According to PBE, orthorhombic BaSrZr2O6 (barium strontium zirconium oxide) (Amm2, orthorhombic) ([100]–[010] shear strain: +2.25%) (remark: doubtful) has a mh* (harmonic average over directions) of 1.342 m_e.

According to LDA, an atomically thin sheet of Cd3ZnBr8 (cadmium zinc bromide) (at the lattice parameters of Cd3ZnCl8) has a mh* (harmonic average over directions) of 0.585 m_e.

At the HSE06@PBE level, trigonal InGaN2 (indium gallium nitride) (P3m1, trigonal) (under uniaxial strain of -1.5% in the [1-100] direction) shows a calculated VBM–CBM gap of 1.11 eV. Measurements on In0.5Ga0.5N (alloy, wurtzite, P63mc) find a band gap of 1.75 eV (film, 295 K, optical absorption).

At the PBEsol level, orthorhombic intermetallic Ni4Pd (Immm, orthorhombic) shows a total magnetic moment per atom of 0.60 Bohr magnetons per atom.

At the PET-OMAD-S (machine-learned potential) level, trigonal intermetallic PtCuSn2 (P-3m1, trigonal) shows a mean atomic volume of 19.2 Å^3/atom.

According to AM05, rhombohedral intermetallic FeCoNi2 (R-3m, rhombohedral) (-1.5% (0001) biaxial strain) has a mean atomic volume of 10.3 Å^3/atom.

At the LDA level, rhombohedral GeSb2Se4 (R-3m, rhombohedral) shows a mean atomic volume of 23.2 Å^3/atom.

According to MACE-MPA-0 (machine-learned potential), cubic RbNbF3 (rubidium niobium fluoride) (Pm-3m, cubic) has a polycrystalline longitudinal elastic wave velocity vl of 4.518 km s⁻¹, a polycrystalline shear wave velocity of 1.840 km s⁻¹ and a Debye temperature from elastic wave velocities of 237.2 K.

At the r²SCAN level, monoclinic LaAlTa2O8 (lanthanum aluminum tantalum oxide) (C2, monoclinic) shows a mean atomic volume of 13.1 Å^3/atom.

According to PBEsol, an atomically thin sheet of Pt2SSe5Sn (+1% in-plane uniaxial strain perpendicular to the shortest lattice vector) has a calculated VBM–CBM gap of 1.00 eV.

According to mBJ, monoclinic Ge3N8Si3 (Pm, monoclinic) (remark: doubtful) has a mh* (harmonic average over directions) of 1.971 m_e.

According to RPBE, CsCl-type CoGa has a mean atomic volume of 12.3 Å^3/atom. As measured, CoGa (Pm-3m) has a volume of 11.92 Å³/atom (diffraction).

At the PET-OMat-S (machine-learned potential) level, orthorhombic tantalum trialuminide (Cmmm, orthorhombic) shows a frequency of the lowest Γ-point optical mode (negative values denote imaginary frequencies) of 118.3 1/cm.

At the PBE level, hexagonal tungsten phosphide (P-6m2, hexagonal) (-1.5% (0001) biaxial strain) shows a mean atomic volume of 14.3 Å^3/atom. Experiment gives unstrained WP (Pnma) a volume of 14.39 Å³/atom (diffraction).

According to PBEsol, monoclinic Al2CdMgO8Sc2 (Pm, monoclinic) has a density ρ of 4.290 g/cm3, a ⟨dNN⟩ of 1.945 angstrom, an a of 5.677 angstrom, a lattice parameter b of 3.252 angstrom, a c of 8.767 angstrom and a lattice parameter β (conventional cell) of 102.3 °.

At the SevenNet-0 (machine-learned potential) level, orthorhombic tantala (Pmmn, orthorhombic) (under uniaxial strain of -0.5% in the [001] direction) (remark: doubtful) shows a strain-induced change in total energy of 0.413 meV/atom and a uniaxial stress (+ tensile, − compressive) of -2.426 GPa.

At the LDA level, tetragonal LiO2Sb (P4mm, tetragonal) (under uniaxial strain of +0.8% in the [110] direction) shows a strain-induced change in total energy of 0.540 meV/atom and a uniaxial stress (+ tensile, − compressive) of 1.447 GPa.

According to PET-MAD-S 1.6 (machine-learned potential), tetragonal TlAlAs2 (thallium aluminum arsenide) (P4/mmm, tetragonal) (at p = 1.5 GPa) (remark: without LO-TO splitting) has a highest phonon wavenumber at q = 0 (without LO–TO splitting) of 249 1/cm.

At the GFN1-xTB (tight binding) level, rhombohedral Co3NiSi8 (cobalt nickel silicide) (R-3m, rhombohedral) (under uniaxial strain of +1% in the [11-20] direction) shows a strain-induced change in total energy of 0.521 meV/atom and a uniaxial stress (+ tensile, − compressive) of 1.194 GPa.

At the LDA level, A15 Nb3Sb (-2.4% (001) biaxial strain) shows a mean atomic volume of 17.1 Å^3/atom. In the lab, unstrained Nb3Sb (Pm-3n) shows a volume of 18.19 Å³/atom (diffraction).

According to revTPSS, SrCo2ZrO6 (P4/mmm) (at 12 GPa) (remark: doubtful) has a density of states N(E) averaged over approximately EF ± 0.2 eV of 0.146 states/eV per atom.

According to PW91, Sr3CdFe2O6 (C2/m) (-1.6% biaxial strain in the (100) plane) has a density of states N(E) averaged over approximately EF ± 0.4 eV of 0.307 states/eV per atom, a spin polarisation of the electronic states near the Fermi level of -54.08 %, a maximum spin magnetic moment on a single atom of 3.042 μ_B, a strain-induced change in total energy of 5.450 meV/atom and an average in-plane normal stress (+ tensile, − compressive) of -3.743 GPa.

At the PBE level, trigonal lanthanum orthoferrite (P3m1, trigonal) (at the lattice parameters of LaScO3) shows a maximum spin magnetic moment on a single atom of 4.097 μ_B. When unstrained LaFeO3 (Pnma) is measured, the ordered moment is 4.4 μB (for Fe, 110 K, neutron powder diffraction).

According to MACE-MPA-0 (machine-learned potential), rhombohedral Ni4SnSi3 (nickel tin silicide) (R3, rhombohedral) has a mean atomic volume of 12.6 Å^3/atom.

At the GW (G0W0@PBE) level, trigonal Mo2SSeTe2 (P3m1, trigonal) shows a calculated VBM–CBM gap of 0.67 eV.

At the LDA level, hexagonal HSeY (P-6m2, hexagonal) (+1.5% (0001) biaxial strain) shows a conduction-band effective mass of 0.27 m_e.

At the PBE level, monoclinic MgN4Si2Zn (Pc, monoclinic) (+2% (001) biaxial strain) shows a mh* (harmonic average over directions) of 1.226 m_e, a strain-induced change in total energy of 8.962 meV/atom and an average in-plane normal stress (+ tensile, − compressive) of 6.752 GPa.

According to PBE, hexagonal intermetallic V2RhCo3 (P63/mmc, hexagonal) has a calculated lowest unoccupied minus highest occupied band energy on the Brillouin-zone sampling grid (can exceed the band gap, 0 if smaller than 0.1 eV) of 0.00 eV.

At the PET-OMat-S (machine-learned potential) level, LiFePO4 (R-3) (remark: not the ground state) shows a mean atomic volume of 11.9 Å^3/atom. Experiment gives LiFePO4 (Pnma) a volume of 10.41 Å³/atom (diffraction).

According to PBE+D3(BJ), trigonal SeTe3W2 (P3m1, trigonal) (-0.8% (0001) biaxial strain) has a lattice strain Δd/d0 of the (0001) planes of 0.349 %.

According to MACE-MPA-0 (machine-learned potential), hexagonal RbVCl3 (rubidium vanadium chloride) (P63/mmc, hexagonal) (+2.25% (0001) biaxial strain) has a frequency of the lowest Γ-point optical mode (negative values denote imaginary frequencies) of 21.73 1/cm.

According to PBEsol, FeMn2CSn (P4/mmm) has a density of states N(E) averaged over approximately EF ± 0.2 eV of 0.959 states/eV per atom, a spin polarisation of the electronic states near the Fermi level of -18.49 % and a maximum spin magnetic moment on a single atom of 1.245 μ_B.